Calculated properties

We ran r2SCAN+rVV10 on cubic ZrO₂ (3 GPa) and found that its hole effective mass (harmonic mean over directions) is 0.704 m_0.
We ran DFT (PBEsol) on KNaAl₂Te₄ (I422, No. 97) (+1.5% uniaxial strain parallel to [001]) and found that its mean ε_trans is -0.275 %.
When ZnHfO₃ (R3c, No. 161) is calculated with TPSS, the hole effective mass (harmonic mean over directions) is 2.673 m_0.
When Cs₂Ge₂Cl₃Br₃ (Cm, No. 8) (under +1.5% shear between [001] and [010]) is calculated with DFT (LDA), the strain energy E_s is 0.230 meV atom⁻¹ and the τ is 0.153 GPa.
When Cd₄Te₃S (Cm, No. 8) is calculated with DFT (r2SCAN), the V/N is 32.6 Å³ per atom.
We ran DFT (PBEsol) on ferroelectric orthorhombic HfO₂ and found that its ΔE vs. fluorite phase is -48.03 meV atom⁻¹.
We ran DFT (r2SCAN) on PbZn₂N₂ (P2/m, No. 10) and found that its density of states N(E) averaged over approximately E_F ± 0.2 eV is 0.175 states/eV per atom.
When Sc2InN3 (P-3m1) (+1% uniaxial strain along [0001]) is calculated with DFT (LDA), the hole effective mass (harmonic mean over directions) is 0.395 m_0, the strain energy E_s is 1.146 meV atom⁻¹ and the axial stress under uniaxial loading (tensile positive) is 3.605 GPa.
We ran DFT (PBE) on CdSeO₄ (Cmcm, No. 63) (+1.5% uniaxial strain parallel to [100]) and found that its longest Cd–X distance (X = first-shell neighbor) is 2.388 angstrom and its mean ε_trans is -0.611 %.
When GaAl2As3 (P3m1) is calculated with HSE06@PBE, the calculated energy band gap is 1.89 eV.
When MnCuCd₂ (P4/mmm, No. 123) (under biaxial strain of +1.2% in the (001) plane) is calculated with MACE-MPA-0 (machine-learned potential), the strain energy E_s is 0.826 meV atom⁻¹ and the mean biaxial stress (tension positive) is 0.637 GPa.
When a freestanding sheet of MoReS₄ is calculated with DFT (PBEsol), the a-axis lattice constant is 3.082 angstrom, the lattice parameter b is 5.455 angstrom, the nearest-neighbor distance averaged over all atoms is 2.377 angstrom and the z_max − z_min of the atomic positions is 3.294 angstrom.
We ran SevenNet-0 (machine-learned potential) on InGaO3 (Cm) and found that its V/N is 15.9 Å³ per atom. Experimentally, InGaO3 (P63/mmc) has a volume of 11.42 Å³/atom (diffraction).
We ran DFT (LDA) on Co₂Pd (Cmcm, No. 63) (ferromagnetic) and found that its calculated energy band gap is 0.00 eV.
When novgorodovaite (CaCH₂O₃Cl) (under biaxial strain of -1.5% in the (001) plane) is calculated with DFT (r2SCAN) (remark: doubtful), the hole effective mass (harmonic mean over directions) is 2.665 m_0.
When Sr₂TiMnTe₆ (P-3m1, No. 164) is calculated with DFT (PBE), the formation energy is -0.84 eV/atom.
When MgZn3O4 (P3m1) (-1.6% biaxial strain in the (0001) plane) is calculated with DFT (PBEsol), the hole effective mass (harmonic mean over directions) is 0.636 m_0, the strain energy E_s is 4.267 meV atom⁻¹ and the mean biaxial stress (tension positive) is -3.496 GPa.
We ran DFT (PBE) on Ga4P3Sb (Cm) and found that its V/N is 23.3 Å³ per atom.
We ran DFT (PBE) on Au₅Cl₄Br (I4/mmm, No. 139) (remark: doubtful: it relaxed to a cell whose proportions differ from the given one's by over 8%) and found that its V/N is 23.6 Å³ per atom.
When Ba₂InNbO₆ (P4/mmm, No. 123) is calculated with PET-OMAD-S (machine-learned potential), the elastic stiffness constant C44 is 70.83 GPa.
When SnGe₃ (P-6m2, No. 187) (under biaxial strain of -2% in the (0001) plane) is calculated with DFT (r2SCAN), the out-of-plane strain ε_⊥ for the (0001) orientation is 0.741 %.
We ran DFT (PBE) on rock-salt BaO (Fm-3m, No. 225) and found that its V/N is 21.6 Å³ per atom.
We ran DFT (PBEsol) on FeB-type YNi (under biaxial strain of +1.6% in the (001) plane) and found that its longest Y–X distance (X = first-shell neighbor) is 2.901 angstrom and its out-of-plane strain ε_⊥ for the (001) orientation is -1.863 %.
When HfNbNi2 (P4/mmm) (at 3 GPa) is calculated with DFT (PBEsol), the lowest ω_opt(Γ) (< 0 if imaginary) is 100.9 cm⁻¹.
We ran DFT (PBEsol) on L10 PtNi (P4/mmm, No. 123) and found that its ρ is 16.54 g/cc, its nearest-neighbor distance averaged over all atoms is 2.595 angstrom, its a-axis lattice constant is 2.680 angstrom, its unit-cell edge length c is 3.547 angstrom and its mean bond length between the Ni site and its 12 nearest neighbours is 2.624 angstrom.
When Al2O3 (R-3) is calculated with r2SCAN+rVV10, the V/N is 8.9 Å³ per atom. When Al2O3 (R-3c) is measured, the volume is 8.47 Å³/atom (diffraction).
We ran DFT (PBEsol) on KYSi₂O₆ (P4/mmm, No. 123) (4 GPa) and found that its bulk modulus B_0 is 248 GPa.
We ran PET-OMat-S (machine-learned potential) on Nb₃As (Pm-3n, No. 223) and found that its V/N is 17.3 Å³ per atom. Experiment gives Nb3As (P42/n) a volume of 17.22 Å³/atom (diffraction).
We ran PET-MAD-S 1.6 (machine-learned potential) on SrCdF₄ (P4/mmm, No. 123) and found that its V/N is 14.5 Å³ per atom.
We ran DFT (PBE) on Si₃C₅ (P-43m, No. 215) and found that its V/N is 9.3 Å³ per atom.
When AlGa₃N₄ (P3m1, No. 156) (-2.25% uniaxial strain parallel to [11-20]) is calculated with DFT (r2SCAN) (remark: without LO-TO splitting), the highest phonon wavenumber at q = 0 (without LO–TO splitting) is 786 cm⁻¹.
When Ge3Si (P-4m2) is calculated with DFT (PBE), the G_H is 50.57 GPa, the VRH-averaged elastic modulus E is 121.4 GPa, the elastic stiffness constant C11 is 141.9 GPa, the elastic stiffness constant C12 is 19.01 GPa and the elastic stiffness constant C13 is 42.19 GPa.